When Fe4CoP4 in Cm is calculated with r²SCAN, the volume is 12.7 Å³ per atom.
We ran r²SCAN on Pd2CuAg in R-3m, no. 166 and found that its volume is 14.7 Å³ per atom.
When K3MoO5 in I4/mmm, no. 139 is calculated with r²SCAN, the volume is 19.9 Å³ per atom.
When Mg3HfBe2B26 in C2, no. 5 is calculated with r2SCAN+rVV10, the volume is 8.3 Å³ per atom.
We ran HSE06+D3 on Cd4(NO3)F7 in C2/m, no. 12 and found that its volume is 12.8 Å³ per atom.
When Zr9C3As4N3 in R3m, no. 160 is calculated with r²SCAN, the volume is 15.1 Å³ per atom.
We ran r²SCAN on iron monoaluminide in P21/m, no. 11 and found that its volume is 12.7 Å³ per atom. As measured, FeAl (Pm-3m) has a volume of 12.32 Å³/atom (diffraction).
When Y6Mg23 in Fm-3m, no. 225 is calculated with r²SCAN, the volume is 24.8 Å³ per atom.